Computed values

NaLiScSbS₄ (P2/m, no. 10) by MACE-MPA-0+D3(BJ) (machine-learned potential) -> V/N 19.5 Å³ per atom
Mg₂Cd₃S₄Te (R3m, no. 160) by r²SCAN -> V/N 26.3 Å³ per atom
SnGeSeTe (Pm, no. 6) by r2SCAN+rVV10 -> V/N 27.8 Å³ per atom
Cd₃ZnS₃Se (Cm, no. 8) by SevenNet-l3i5+D3(BJ) (machine-learned potential) -> V/N 24.6 Å³ per atom
Pb₂Sn₂Se₂STe (Pmm2, no. 25) by r²SCAN -> V/N 29.1 Å³ per atom
AuTlS₂ (P4/mbm, no. 127) by MACE-MPA-0 (machine-learned potential) -> V/N 27.2 Å³ per atom
CsKOs2F12 (R-3m) by AM05 -> V/N 18.4 Å³ per atom
VMnRuCo (F4̄3m, no. 216) by PET-OMat-S (machine-learned potential) -> V/N 12.7 Å³ per atom
HfO₂ (Pmn2₁, no. 31) by MACE-MPA-0 (machine-learned potential) -> V/N 11.3 Å³ per atom [experiment: HfO2 (P21/c): volume 11.53 Å³/atom (diffraction)]
AgSnSiAs₃ (P1, no. 1) by PET-MAD-S 1.6 (machine-learned potential) -> V/N 25.0 Å³ per atom
Rh₁₂Ti₃Al (Fmm2, no. 42) by PET-MAD-S 1.6 (machine-learned potential) -> V/N 14.0 Å³ per atom
Rb2ScSbTe4 (P2/m) by r²SCAN -> V/N 36.1 Å³ per atom
VPt₃ (Pmmn, no. 59) by PBEsol -> V/N 14.4 Å³ per atom [experiment: VPt3 (Pm-3m): volume 14.59 Å³/atom (diffraction)]
Sr₂MnBiO₆ (C2/m, no. 12) by MACE-MPA-0 (machine-learned potential) -> V/N 13.8 Å³ per atom
Sn₂Ge₂S₃Se₅ (Pm, no. 6) by PET-MAD-S 1.6+D3(BJ) (machine-learned potential) -> V/N 23.4 Å³ per atom
LaZrNbN3 (P21/m) by PBEsol -> V/N 13.1 Å³ per atom
Cs₆K₄AgAuBi₄ (C2/m, no. 12) by PET-MAD-S 1.6 (machine-learned potential) -> V/N 42.8 Å³ per atom
Sc₂Zr₂SeS₅ (Pm, no. 6) by SevenNet-0 (machine-learned potential) -> V/N 22.7 Å³ per atom
Sc₂Co₃Ge (P6₃/mmc, no. 194) by SevenNet-0 (machine-learned potential) -> V/N 14.2 Å³ per atom
Ca₄MgTe₃S₂ (Imm2, no. 44) by optB88-vdW -> V/N 27.7 Å³ per atom
CsRbIn₂Br₄ (C2, no. 5) by MACE-MPA-0 (machine-learned potential) (remark: doubtful: it relaxed to a cell whose proportions differ from the given one's by over 8%) -> V/N 44.7 Å³ per atom
ZrTi₄Co (P4/mmm, no. 123) by r²SCAN -> V/N 16.8 Å³ per atom
Mg₄Zn₂Cd₂TeSSe₆ (Cm, no. 8) by PET-OMat-S (machine-learned potential) -> V/N 27.1 Å³ per atom
ZnPbSe2 (P4/mmm) by LDA -> V/N 23.3 Å³ per atom
Pb₃Zn₂S₅ (C2/m, no. 12) by HSE06 -> V/N 25.5 Å³ per atom
Ta₅Al₆ (Cmmm, no. 65) by PET-OMAD-S (machine-learned potential) -> V/N 16.2 Å³ per atom
Cs5Na3Te8 (Cm) by PET-OMat-S+D3(BJ) (machine-learned potential) (remark: doubtful: the cells may differ in a second way, such as a distortion that only some of them made, so their differences needn't come from the stated change) -> V/N 40.2 Å³ per atom
LuScO₂ (R3̄m, no. 166) by PBEsol -> V/N 15.6 Å³ per atom
Ag4SiGeSe2Te4 (Cm) by HSE06 -> V/N 29.0 Å³ per atom
V3Co (Pm-3n) by PBEsol -> V/N 12.1 Å³ per atom
Cu₃AgIn₄Te₈ (Cm, no. 8) by SevenNet-0 (machine-learned potential) -> V/N 32.2 Å³ per atom
KCuS (Pnma) by r²SCAN -> V/N 29.4 Å³ per atom